crystal & symmetry & measured & method & volume [Å^3/atom] \\
\hline
half-Heusler TiNiSn & F-43m & volume = 17.47 Å³/atom (diffraction) & MACE-MPA-0 (a learned potential that was trained on PBE), at its own relaxed structure and not DFT's & 17.5 \\
CuDyGe & P6₃mc & - & vdW-DF3-opt2 & 18.5 \\